Simulation summary

compound	space group	system	theory	result	experiment
V2GaN	No. 194	-	r2SCAN meta-GGA	formation energy per atom -0.86 eV/atom	-
Li3Sr2NbN4	C2/c	-	r2SCAN meta-GGA	density ρ 4.04 g/cm3; energy relative to competing phases 19 meV per atom; crystal binding energy relative to isolated atoms 4.41 eV/atom	-
Lu2O3	R-3c	-	r2SCAN meta-GGA	average volume per atom 13.6 Å^3/atom	Lu2O3 (I213): volume 13.94 Å³/atom (diffraction)
Y3Ga8	P6/mmm	no spin	r2SCAN meta-GGA	density ρ 5.82 g/cm3; crystal binding energy relative to isolated atoms 3.68 eV/atom; density of states at the Fermi level 0.468 per eV per atom	-